Calculated properties

HSE06 gives tetragonal CaMoO$_4$ [I4$_1$/amd, no. 141] a calculated largest gap near E$_F$ of 5.433 eV and a calculated HOMO-LUMO energy gap ΔE$_{HL}$ of 5.433 eV. Experimentally, CaMoO4 (I41/a) has a band gap of 3.87 eV (powder, optical band gap). optB86b-vdW gives trigonal Cd$_5$HgS$_2$Se$_4$ [P3, no. 143] a calculated largest gap near E$_F$ of 0.340 eV and a calculated HOMO-LUMO energy gap ΔE$_{HL}$ of 0.340 eV. r²SCAN predicts that a Sn substitutional on Al (Sn$_\text{Al}$) in monoclinic In$_5$AlAs$_6$ [C2, no. 5] (1 in 4) (remark: doubtful) has a substitutional energy of 1.48 eV. r²SCAN+D3(BJ) predicts that the monoclinic CsTeSe$_3$(001) surface [P2$_1$/c, no. 14] (6.5 Å film) has an E$_{vac}$ − E$_{VBM}$ of 3.81 eV. PBEsol gives Ni4AgIn [F-43m] (remark: not the ground state; doubtful) an electronic density of states near the Fermi level (within about 0.4 eV) of 1.040 states/eV per atom. TASK predicts that a B substitutional on Si (B$_\text{Si}$) (next to 4 Si) in monoclinic GeSi$_2$ [P2/m, no. 10] (3.12% B) has a calculated largest gap near E$_F$ of 0.945 eV and a calculated HOMO-LUMO energy gap ΔE$_{HL}$ of 0.000 eV. HSEsol+SOC gives the tetragonal HfNbAg(100) surface [P4/nmm, no. 129] (8.5 Å film) a calculated bandgap energy of 0.00 eV. HSE06 predicts that RbCo2Se2 [I4/mmm] has a largest single-site spin moment (m$_{max}$) of 2.218 μB. In experiments on it, the ordered moment is 0.59 μB (single crystal, for Co, SQUID-VSM magnetisation).